Relaxed structures from a DFT study of interstitial P in InN (P63mc)

They can include metastable forms and reference structures, such as a clean host or a free molecule. Learned potentials proposed many of the starting structures, and made any amorphous part.

A periodic cell (In36N36P, charge -1), relaxed in DD-RSH-CAM with forces of up to 0.30 eV/Å left:
73
Lattice="10.6423 0 0 5.3212 9.2165 0 0 0 11.4437" pbc="T T T"
In 3.462 2.034 0.016
In 5.29 5.117 0.021
In 12.354 5.086 0.011
In 10.634 8.189 0.001
In 14.175 8.214 -0.001
N 11.169 2.897 1.394
N 7.005 2.072 2.132
N 8.834 5.103 2.132
N 3.585 2.023 2.182
N 5.301 5.114 2.183
N 12.48 5.236 2.178
N 7.14 8.079 2.157
N 10.638 8.188 2.175
N 14.173 8.161 2.167
P 10.737 1.738 2.436
In 3.522 4.075 2.844
In 8.894 7.11 2.844
In 5.317 1.013 2.868
In 7.07 4.095 2.852
In 10.672 4.38 2.893
In 5.314 7.164 2.861
In 12.42 7.206 2.884
In 8.545 0.898 2.972
In 2.152 0.751 3.113
N 5.336 1.006 5.038
N 3.557 4.075 5.013
N 7.082 4.077 5.016
N 10.659 4.102 5.04
N 8.887 7.147 5.012
N 5.32 7.151 5.033
N 12.414 7.176 5.045
N 8.823 0.978 5.118
N 1.879 0.937 5.243
In 10.667 2.008 5.633
In 5.314 5.106 5.724
In 8.847 5.105 5.69
In 12.456 5.128 5.701
In 10.641 8.181 5.744
In 3.614 2.067 5.79
In 7.075 2.053 5.766
In 7.108 8.088 5.794
In 14.194 8.148 5.77
N 10.629 2.04 7.845
N 8.806 5.135 7.831
N 12.453 5.138 7.844
N 7.057 2.049 7.916
N 3.567 2.061 7.93
N 5.298 5.108 7.896
N 7.08 8.129 7.931
N 10.63 8.182 7.908
N 14.182 8.159 7.921
In 10.629 4.149 8.376
In 1.786 0.989 8.473
In 8.836 1.005 8.508
In 5.304 1.005 8.627
In 3.53 4.096 8.621
In 7.072 4.098 8.587
In 5.302 7.139 8.624
In 8.867 7.146 8.61
In 12.4 7.152 8.611
N 10.604 4.262 10.484
N 1.758 0.997 10.634
N 8.828 1.032 10.691
N 5.277 1.026 10.782
N 3.511 4.089 10.788
N 7.067 4.106 10.754
N 5.299 7.166 10.787
N 8.849 7.181 10.766
N 12.41 7.168 10.77
In 10.621 2.162 10.953
In 7.064 2.053 11.412
In 8.863 5.117 11.399
In 7.074 8.214 11.434
